DFT results

Q: What does DFT (LDA) give for GaN(101̄0) surface (film 8.4 angstroms in thickness)?
A: The conduction band minimum below the vacuum level is 4.5 eV.
When it is measured, the electron affinity is 4.06 eV ((10-10) face, scanning tunnelling spectroscopy in vacuum).